{"formula": "Bi₂CdSn₂", "sg": "I4/mmm", "xc": "hybrid DFT (HSE06)", "average DOS within approximately ±0.2 eV of the Fermi level [states/eV per atom]": 0.497}
{"formula": "Fe4MnPd2Ni", "sg": "P4/mmm", "xc": "DFT (PBEsol)", "average DOS within approximately ±0.2 eV of the Fermi level [states/eV per atom]": 0.817, "spin polarization near the Fermi level [%]": -54.02, "largest single-site spin moment (m_max) [μ_B]": 3.324, "MCA energy (positive for easy-axis anisotropy) [meV per atom]": 0.073, "magnetocrystalline anisotropy energy density (positive for an easy axis) [MJ/m³]": 0.936, "μ_orb of the most magnetic element [μ_B]": 0.009}
{"formula": "AlAs2GaN4", "sg": "I-4", "case": "on the lattice of AlIn2GaN4", "xc": "WC", "average DOS within approximately ±0.2 eV of the Fermi level [states/eV per atom]": 0.243}
{"formula": "Ag6ZnGa", "sg": "P-6m2", "case": "at 9 GPa", "xc": "BLYP", "remark": "doubtful: the k-mesh, or the interpolation on it, may be too coarse", "average DOS within approximately ±0.2 eV of the Fermi level [states/eV per atom]": 0.273}
{"formula": "GaMnRh₂", "sg": "I4/mmm", "xc": "TASK", "average DOS within approximately ±0.2 eV of the Fermi level [states/eV per atom]": 0.408, "Fermi-surface average of vF [10⁵ m/s]": 5.288, "spin polarization near the Fermi level [%]": 37.95, "largest single-site spin moment (m_max) [μ_B]": 4.114}
{"formula": "MnSiZn", "sg": "P4/nmm", "xc": "OFR2", "remark": "not the ground state", "average DOS within approximately ±0.2 eV of the Fermi level [states/eV per atom]": 0.509, "spin polarization near the Fermi level [%]": -15.86, "largest single-site spin moment (m_max) [μ_B]": 2.074}
{"formula": "Fe₂RuSc₃Si₃", "sg": "Amm2", "case": "-3.6% biaxial strain in the (001) plane", "xc": "OFR2", "average DOS within approximately ±0.2 eV of the Fermi level [states/eV per atom]": 0.362, "spin polarization near the Fermi level [%]": 23.56, "largest single-site spin moment (m_max) [μ_B]": 0.367}
{"formula": "fcc metallic rhodium", "case": "+2% biaxial strain in the (110) plane, other dimensions held", "xc": "OFR2", "average DOS within approximately ±0.2 eV of the Fermi level [states/eV per atom]": 1.390, "Fermi-surface average of vF [10⁵ m/s]": 5.791, "total energy per atom referenced to zero strain [meV per atom]": 21.76, "average in-plane normal stress (+ tensile, − compressive) [GPa]": 12.74}
{"formula": "Ni₃V", "sg": "P6₃/mmc", "xc": "OFR2", "average DOS within approximately ±0.2 eV of the Fermi level [states/eV per atom]": 0.847}
{"formula": "FeNb₈", "sg": "Fmmm", "xc": "DFT (r2SCAN)", "average DOS within approximately ±0.2 eV of the Fermi level [states/eV per atom]": 0.979}
{"formula": "Fe₂Pt₇", "sg": "P3̄1m", "case": "+1% uniaxial strain along [0001]", "xc": "WC", "average DOS within approximately ±0.2 eV of the Fermi level [states/eV per atom]": 0.899, "spin polarization near the Fermi level [%]": -23.05, "largest single-site spin moment (m_max) [μ_B]": 3.189}
{"formula": "BiHfSc", "sg": "P4/nmm", "xc": "rev-vdW-DF2", "average DOS within approximately ±0.2 eV of the Fermi level [states/eV per atom]": 0.860}
{"formula": "MgSbSr", "sg": "I4/mmm", "case": "on the lattice of CaMgSb", "xc": "r2SCAN+SOC", "average DOS within approximately ±0.2 eV of the Fermi level [states/eV per atom]": 0.230}
{"formula": "AsClCu₂", "sg": "P3m1", "case": "at 4.5 GPa", "xc": "PBEsol+D3(BJ)", "average DOS within approximately ±0.2 eV of the Fermi level [states/eV per atom]": 0.313, "Fermi-surface average of vF [10⁵ m/s]": 5.803}
{"formula": "Cu3Au-type GeMn₃", "case": "+1.6% biaxial strain in the (111) plane", "xc": "DFT-LDA", "average DOS within approximately ±0.2 eV of the Fermi level [states/eV per atom]": 1.398, "Fermi-surface average of vF [10⁵ m/s]": 1.342, "spin polarization near the Fermi level [%]": -39.66, "largest single-site spin moment (m_max) [μ_B]": 2.226, "expt.": "unstrained GeMn3 (Pm-3m): ordered moment 0.87 μB (powder, for Mn, saturation magnetisation per Mn)"}
{"formula": "AuPd₂V", "sg": "R3̄m", "xc": "DFT (PBEsol)", "average DOS within approximately ±0.2 eV of the Fermi level [states/eV per atom]": 0.881, "Fermi-surface average of vF [10⁵ m/s]": 4.186, "Hill-averaged Poisson ratio": 0.365, "polycrystalline longitudinal elastic wave velocity vl [km/s]": 4.583, "transverse wave speed cT in a polycrystalline solid [km/s]": 2.110, "Debye temperature from elastic wave velocities [K]": 288.4}
{"formula": "L12 Ir₃Ti", "sg": "Pm3̄m", "case": "at 4 GPa", "xc": "DFT (PBEsol)", "average DOS within approximately ±0.2 eV of the Fermi level [states/eV per atom]": 0.669, "Fermi-surface average of vF [10⁵ m/s]": 4.964}
{"formula": "Ni₃Sn", "sg": "P6₃/mmc", "case": "+3% uniaxial strain along [11-20]", "xc": "OFR2", "average DOS within approximately ±0.2 eV of the Fermi level [states/eV per atom]": 0.655}
{"formula": "Ni2CuSn", "sg": "Fm-3m", "case": "at 4 GPa", "xc": "DFT-LDA", "average DOS within approximately ±0.2 eV of the Fermi level [states/eV per atom]": 0.521, "Fermi-surface average of vF [10⁵ m/s]": 6.402}
{"formula": "Al₃AuCu₂", "sg": "P4/mmm", "xc": "OFR2", "average DOS within approximately ±0.2 eV of the Fermi level [states/eV per atom]": 0.240}
{"formula": "InNTi₂", "sg": "R3̄m", "xc": "PBEsol+SOC", "average DOS within approximately ±0.2 eV of the Fermi level [states/eV per atom]": 0.612}
{"formula": "CuGa₄Ni₅", "sg": "P4/mmm", "case": "-2.4% biaxial strain in the (001) plane, other dimensions held", "xc": "SOGGA", "average DOS within approximately ±0.2 eV of the Fermi level [states/eV per atom]": 0.447, "average in-plane normal stress (+ tensile, − compressive) [GPa]": -10.36}
{"formula": "Ag4Al", "sg": "R-3m", "xc": "BEEF-vdW", "average DOS within approximately ±0.2 eV of the Fermi level [states/eV per atom]": 0.298}
{"formula": "ScMn2Al4", "sg": "I4/mmm", "case": "on the lattice of ScMn2Ga4", "xc": "r2SCAN+rVV10", "average DOS within approximately ±0.2 eV of the Fermi level [states/eV per atom]": 0.454, "spin polarization near the Fermi level [%]": -28.09, "largest single-site spin moment (m_max) [μ_B]": 2.928}